According to PBEsol, PtCo<sub>2</sub>IrSi<sub>4</sub> (Pm) (on the lattice of IrCo2NiSi4) has an average nearest-neighbor distance of 2.272 Å and a Pt-site bond length averaged over the 6 nearest neighbours of 2.427 Å.
At the SCAN level, Ti4CoAlN2 (P-6m2) (+3% uniaxial strain along [0001]) shows a DOS within ~0.2 eV of E<sub>F</sub> of 0.762 states/eV per atom.
At the PET-OMat-S (machine-learned potential) level, Ru<sub>2</sub>GeSi (P2<sub>1</sub>) (-1.5% uniaxial strain along [010]) shows a strain energy per atom of 1.484 meV atom⁻¹ and a uniaxial stress (+ tensile, − compressive) of -2.302 GPa.
According to PBEsol, Ru<sub>2</sub>Si (P6<sub>3</sub>/mmc) (at 16 GPa) has an a-axis lattice constant of 4.075 Å, a lattice constant c of 5.151 Å, a ρ<sub>calc</sub> of 10.32 g/cm^3, an average nearest-neighbor distance of 2.427 Å and an avg. 1NN shell distance (Ru site) of 2.611 Å. Measurements on Ru2Si (Pnma) at ambient pressure find a density of 9.749 g/cm³ (X-ray).
According to SCAN, MoW<sub>4</sub>N<sub>5</sub> (P-6m2) (-0.5% uniaxial strain along [0001]) has a DOS within ~0.2 eV of E<sub>F</sub> of 0.518 states/eV per atom.
At the PBE level, brookite titania (-3% uniaxial strain along [001]) shows a volume of 10.9 A^3/atom. Experiment gives unstrained TiO2 (Pbca) a volume of 10.72 Å³/atom (diffraction).
According to GLLB-SC, boron thiophosphate (BPS<sub>4</sub>) (I222) (+3.6% biaxial strain in the (001) plane) has a calculated electronic band gap of 3.73 eV. In the lab, unstrained BPS4 (alloy, Ibam) shows a band gap of 3.3 eV (UV-vis-NIR spectroscopy).
At the SevenNet-0 (machine-learned potential) level, BaCuGaP2 (I-4m2) shows a C<sub>44</sub> of 10.10 GPa, a polycrystalline Poisson's ratio ν (Hill average) of 0.378, a polycrystalline P-wave velocity of 3.546 km s⁻¹, a shear sound speed (polycrystalline) of 1.573 km s⁻¹ and a Debye temperature (elastic) of 191.6 K.
At the PBE level, AlInN<sub>2</sub> (P3m1) shows a C<sub>33</sub> of 317.9 GPa, a C<sub>44</sub> of 62.36 GPa, a polycrystalline Poisson's ratio ν (Hill average) of 0.285, a H<sub>V</sub> (empirical estimate) of 11.41 GPa, a polycrystalline P-wave velocity of 6.878 km s⁻¹ and a shear sound speed (polycrystalline) of 3.769 km s⁻¹.
At the PBEsol level, CuZnO2 (R3m) shows a ρ<sub>calc</sub> of 5.814 g/cm^3, an average nearest-neighbor distance of 1.939 Å, an a-axis lattice constant of 3.188 Å, a lattice constant c of 15.67 Å and a Cu-site bond length averaged over the 4 nearest neighbours of 1.951 Å.
At the GFN1-xTB (tight binding) level, Co2Ni2SnSi7 (Fmm2) shows a volume of 14.4 A^3/atom.
According to PBEsol, hcp Ta (P63/mmc) has a volume of 18.1 A^3/atom. Experimentally, Ta (P-421m) has a volume of 18.41 Å³/atom (diffraction).
At the HSE06@PBE level, rutile SnO2 (P42/mnm) (+1% biaxial strain in the (001) plane) shows a calculated electronic band gap of 2.26 eV. In the lab, unstrained SnO2 (P42/mnm) shows a band gap of 3.5 eV (approximate).
According to PBEsol, SiPt (I-4m2) has a DOS within ~0.2 eV of E<sub>F</sub> of 0.458 states/eV per atom and an average band velocity magnitude at E<sub>F</sub> of 7.545 10⁵ m/s.
At the PBEsol level, Pb2Si (Imm2) (at 4 GPa) shows a volume of 30.4 A^3/atom.
At the PET-OMat-S+D3(BJ) (machine-learned potential) level, AlBNP (P-6m2) (-2% biaxial strain in the (0001) plane) shows a volume of 13.5 A^3/atom.
At the GFN1-xTB (tight binding) level, In5AlN6 (P3m1) shows an incompressibility of 79 GPa.
At the PBE level, a sheet of chromium trichloride (CrCl<sub>3</sub>) shows a VBM depth below vacuum of 6.88 eV.
At the PBEsol level, PtW (P4/nmm) shows a volume of 15.3 A^3/atom.
According to LDA, Al<sub>3</sub>InSb<sub>4</sub> (P-4m2) has a ρ<sub>calc</sub> of 4.736 g/cm^3, an average nearest-neighbor distance of 2.674 Å, an a-axis lattice constant of 4.396 Å, a lattice constant c of 12.39 Å and an In-site bond length averaged over the 4 nearest neighbours of 2.770 Å.
According to PBEsol, CuAl (P4/mmm) (-2% biaxial strain in the (110) plane) has a DOS within ~0.2 eV of E<sub>F</sub> of 0.298 states/eV per atom, an average band velocity magnitude at E<sub>F</sub> of 9.292 10⁵ m/s, a strain energy per atom of 9.080 meV atom⁻¹ and a mean biaxial stress (tension positive) of -5.867 GPa.
According to PBEsol, MgCd2Hg3Se6 (P3m1) (+1% uniaxial strain along [1-100]) has an a-axis lattice constant of 4.340 Å, a lattice constant c of 20.97 Å, a ρ<sub>calc</sub> of 6.482 g/cm^3, an average nearest-neighbor distance of 2.629 Å, a minimum distance from Se to its nearest neighbors of 2.583 Å and a maximum first-shell bond length around selenium of 2.668 Å.
At the CHGNet 0.3.0 (machine-learned potential) level, ScPb2SbO6 (P4/mmm) (at 2 GPa) shows a volume of 13.6 A^3/atom.
At the PBE level, CuAu-ordered Ga<sub>2</sub>SbAs (P-4m2) (+1% biaxial strain in the (001) plane) (remark: without LO-TO splitting) shows a top zone-centre optical mode of 220 cm-1.
At the LDA level, omega-zirconium (P6/mmm) shows an incompressibility of 108 GPa. Experimentally, Zr (P6/mmm) has a bulk modulus of 104 GPa (ultrasonic interferometry at 6.9-10.9 GPa).
At the PBEsol level, PtTi<sub>2</sub>ZrSi<sub>4</sub> (Pm) shows an a-axis lattice constant of 4.942 Å, a length of lattice vector b of 3.708 Å, a lattice constant c of 6.709 Å, a ρ<sub>calc</sub> of 6.680 g/cm^3, an average nearest-neighbor distance of 2.479 Å and a conventional unit cell angle β of 91.08 deg.
According to SCAN, CaBi2SnO6 (R-3) (-0.75% biaxial strain in the (0001) plane) has a calculated electronic band gap of 2.94 eV.
At the PET-OMat-S (machine-learned potential) level, NiRuV<sub>2</sub>Si<sub>2</sub> (R3m) shows a volume of 14.6 A^3/atom.
At the PBE level, NbHf<sub>3</sub>O<sub>8</sub> (Amm2) (+2.25% biaxial strain in the (001) plane, other dimensions held) shows an average nearest-neighbor distance of 2.073 Å, a minimum distance from O to its nearest neighbors of 2.050 Å and a maximum first-shell bond length around oxygen of 2.109 Å.
At the PBEsol level, InCdLa<sub>6</sub>C<sub>2</sub> (P4/mmm) (+2.4% biaxial strain in the (110) plane) shows an a-axis lattice constant of 5.181 Å, a lattice constant c of 10.56 Å, a ρ<sub>calc</sub> of 6.361 g/cm^3, an average nearest-neighbor distance of 2.800 Å, a minimum distance from Cd to its nearest neighbors of 3.586 Å and a maximum first-shell bond length around cadmium of 3.740 Å.
At the LDA level, CoPd2Ni (Pmm2) shows a net spin moment of 0.79 Bohr magnetons per atom.
At the MACE-MPA-0 (machine-learned potential) level, SnSiO4 (C2221) (-1% biaxial strain in the (001) plane) shows a strain energy per atom of 0.393 meV atom⁻¹ and a mean biaxial stress (tension positive) of -0.346 GPa.